Calculated properties

PET-OMat-S+D3(BJ) (machine-learned potential) gives ordered Sc0.25In0.25Al0.5N [R-3m, No. 166] a volume of 10 Å³ per atom.
PBEsol gives In2PtAg [P4/mmm, No. 123] a volume of 18 Å³ per atom.
MACE-MPA-0 (machine-learned potential) gives RuAl5 [P4/mmm, No. 123] a volume of 16 Å³ per atom.
AM05 predicts that sphalerite-type CdSe has a volume of 29 Å³ per atom. Experiment gives CdSe (P63mc) a volume of 28.05 Å³/atom (diffraction).